Simulation summary

compound & symmetry & case & measured & theory & result \\
\hline
Ge$_{4}$IrNi$_{2}$ & #166 & - & - & HSE06 & electronic DOS in a window of about ±0.2 eV centered on the Fermi energy 0.262 states/eV per atom \\
PNO2F6 & C2/m & at 1 GPa & - & HSE06+D3 & unit cell dimension b 5.607 angstrom; c 4.839 angstrom; mass density 2.728 g/cm³; mean NN distance 1.464 angstrom \\
La$_{3}$Sn$_{2}$Zn$_{2}$ & #71 & - & - & AM05 & enthalpy of formation -0.57 eV per atom \\
Ag$_{2}$Ga$_{2}$MgSr & #164 & - & - & PBEsol & B$_{0}$ 58 GPa \\
Ga$_{3}$InNSb$_{3}$ & #156 & - & - & GAM & V/N 28.5 Å³/atom \\
Mg2FeH6 & Fm-3m & - & volume 7.38 Å³/atom (diffraction) & LDA & V/N 6.8 Å³/atom \\
S$_{5}$TeTiV$_{2}$ & #156 & - & - & HSE06+D3(BJ) & calculated bandgap 0.00 eV \\
AgAsS$_{4}$Zn & #82 & - & - & r2SCAN & frequency of the lowest Γ-point optical mode (negative values denote imaginary frequencies) 54.74 cm^-1; mean electronic dielectric constant ε$_{∞}$ 6.690; orientationally averaged refractive index in the long-wavelength limit 2.586; double refraction (n$_{e}$ − n$_{o}$) -0.037 \\